Calculated properties

[DFT (PBEsol)] Ga3As2Sb [P3m1] (remark: without LO-TO splitting): highest-frequency Γ mode without LO–TO splitting = 256 cm^-1
[r2SCAN meta-GGA] Pb2SeTe [P4mm], uniaxial strain ∥ [001]: +0.5% (remark: without LO-TO splitting): highest-frequency Γ mode without LO–TO splitting = 108 cm^-1
[PET-OMAD-S (machine-learned potential)] In4GaSc3N8 [P3m1] (remark: without LO-TO splitting): highest-frequency Γ mode without LO–TO splitting = 642 cm^-1
[r2SCAN meta-GGA] WC-type tantalum nitride, +3.6% [0001] uniaxial strain, lateral dimensions fixed (remark: without LO-TO splitting): highest-frequency Γ mode without LO–TO splitting = 489 cm^-1
[DFT (PBEsol)] GeSiO4 [C2221], +2% uniaxial strain along [001], other dimensions held (remark: without LO-TO splitting): highest-frequency Γ mode without LO–TO splitting = 1100 cm^-1
[PET-OMat-S+D3(BJ) (machine-learned potential)] TaNbP2 [Pc] (remark: without LO-TO splitting): highest-frequency Γ mode without LO–TO splitting = 418 cm^-1
[PBE+D3(BJ)] Al4Te2SeS [P3m1] (remark: without LO-TO splitting): highest-frequency Γ mode without LO–TO splitting = 456 cm^-1
[r2SCAN meta-GGA] tantalum trialuminide (TaAl3) [Cmmm] (remark: without LO-TO splitting): highest-frequency Γ mode without LO–TO splitting = 361 cm^-1
[DFT-LDA] niobium arsenide (NbAs) [I4_1md], cell parameters taken from NbP (remark: without LO-TO splitting): highest-frequency Γ mode without LO–TO splitting = 325 cm^-1; vs measured: NbAs (I41md): highest zone-centre phonon = 268 cm⁻¹ (at room temperature, by Raman spectroscopy, on a single crystal)
[DFT (PBEsol)] wurtzite magnesium selenide, [0001], [11-20] shear strain component = +5.4% (remark: without LO-TO splitting): highest-frequency Γ mode without LO–TO splitting = 289 cm^-1
[SevenNet-0 (machine-learned potential)] PbCaRu2O6 [I-42m] (remark: without LO-TO splitting): highest-frequency Γ mode without LO–TO splitting = 558 cm^-1
[r2SCAN meta-GGA] WNi [P4/mmm] (remark: without LO-TO splitting): highest-frequency Γ mode without LO–TO splitting = 224 cm^-1